First-principles data

In experiments on unstrained AlF3 (R-3c), the volume is 10.90 Å³/atom (diffraction).
Q: What does vdW-DF-cx give for cubic aluminium trifluoride ((001) biaxial strain, ε = -3%)?
A: The volume is 11.4 Å³ per atom.

Q: What does rigid-ion Morse (force field) give for normal spinel dimagnesium titanate?
A: The volume is 10.8 Å³ per atom.

Task: estimate the MACE-MPA-0 (machine-learned potential) result for Sr2ZrRuO6 (No. 127) (-1% strain applied along the [110] axis).
Answer: volume 13.4 Å³ per atom

Task: estimate the MS2 result for Sc2AlN3 (No. 71).
Answer: volume 10.5 Å³ per atom

Q: What does PBE give for Ti2IrPtSi4 (No. 6) (-0.5% strain applied along the [010] axis)?
A: The volume is 14.6 Å³ per atom.

Experimentally, GaP (F-43m) has a volume of 20.24 Å³/atom (diffraction).
Task: estimate the r2SCAN result for gallium monophosphide (GaP) (No. 205).
Answer: volume 18.9 Å³ per atom

Experimentally, MnPt3 (Pm-3m) at ambient pressure has a volume of 14.80 Å³/atom (diffraction).
Task: estimate the PBEsol result for L12 MnPt3 (at 12 gigapascals).
Answer: volume 13.9 Å³ per atom

Q: What does GFN1-xTB (tight binding) give for NbW3S2Se6 (Pm)?
A: The volume is 18.0 Å³ per atom.

Q: What does PET-OMAD-S (machine-learned potential) give for Mo7RuN8 (No. 164) ((0001) biaxial strain, ε = -1%)?
A: The volume is 9.7 Å³ per atom.

Task: estimate the rVV10 result for Ge2Sc2Te5 (P-3m1).
Answer: volume 29.8 Å³ per atom

Task: estimate the PBE result for Ir4Ga3Si (Im-3m).
Answer: volume 14.1 Å³ per atom

Q: What does PBEsol give for W2Mo2BP (P21)?
A: The volume is 13.8 Å³ per atom.

Experiment gives unstrained BN (F-43m) a volume of 5.91 Å³/atom (diffraction).
Q: What does PBE give for cubic boron nitride (+2.4% strain applied along the [110] axis)?
A: The volume is 6.1 Å³ per atom.

Q: What does r²SCAN+D3(BJ) give for sodium bismuth disulfide (NaBiS2) (No. 166) ((0001) biaxial strain, ε = +0.8%)?
A: The volume is 23.6 Å³ per atom.

Q: What does r2SCAN give for RbKMg2F6 (No. 225)?
A: The volume is 12.9 Å³ per atom.

Experiment gives unstrained SbSeI (Pnma) a volume of 31.15 Å³/atom (diffraction).
Task: estimate the PBE+D3(BJ) result for antimony selenide iodide (SbSeI) (No. 62) (+1% strain applied along the [100] axis).
Answer: volume 30.9 Å³ per atom

When BaSnO3 (Pm-3m) is measured, the volume is 13.87 Å³/atom (diffraction).
Task: estimate the SevenNet-l3i5 (machine-learned potential) result for BaSnO3 (Imma) (started as Pnma).
Answer: volume 14.7 Å³ per atom

Task: estimate the r²SCAN+D3(BJ) result for ordered ReS0.5Se1.5 (No. 164) (remark: doubtful: it relaxed to a cell whose proportions differ from the given one's by over 8%).
Answer: volume 19.8 Å³ per atom

Task: estimate the PET-OMAD-S (machine-learned potential) result for InAl2 (No. 164).
Answer: volume 19.6 Å³ per atom

Task: estimate the PBE result for CdZn5S4Se2 (No. 156).
Answer: volume 22.2 Å³ per atom

Task: estimate the MACE-MPA-0 (machine-learned potential) result for ZnCdSn2O6 (No. 146).
Answer: volume 12.7 Å³ per atom

Q: What does LDA give for InHF (F-43m)?
A: The volume is 13.3 Å³ per atom.

Task: estimate the PBE result for ordered Ge0.5Si0.5O2 (No. 30).
Answer: volume 8.8 Å³ per atom

Q: What does r²SCAN+D3(BJ) give for NbReS2Se2 (No. 187) ((0001) biaxial strain, ε = +3%)?
A: The volume is 21.0 Å³ per atom.

Q: What does PET-MAD-S 1.6 (machine-learned potential) give for VW (I41/amd) (-1.5% biaxial strain in the (001) plane)?
A: The volume is 14.6 Å³ per atom.

Q: What does PET-OMat-S (machine-learned potential) give for wurtzite Si0.5Ge0.5 (No. 186) ((0001) biaxial strain, ε = -1.6%)?
A: The volume is 21.4 Å³ per atom.

Task: estimate the MACE-MPA-0 (machine-learned potential) result for NiPtAsI (No. 156).
Answer: volume 19.9 Å³ per atom

Q: What does optB88-vdW give for FeCoSi4 (No. 166)?
A: The volume is 13.0 Å³ per atom.

Measurements on Ir (Fm-3m) find a volume of 14.15 Å³/atom (diffraction).
Q: What does PBEsol give for fcc iridium (No. 225)?
A: The volume is 14.0 Å³ per atom.

Experiment gives Ni2TlS2 (I4/mmm) a volume of 18.36 Å³/atom (diffraction).
Q: What does PBE give for Ni2TlS2 (I4/mmm)?
A: The volume is 18.7 Å³ per atom.

Q: What does r2SCAN give for Sn4S5TeSe2 (No. 8)?
A: The volume is 26.0 Å³ per atom.

Task: estimate the r2SCAN result for SiGe2N4 (P21/m).
Answer: volume 11.7 Å³ per atom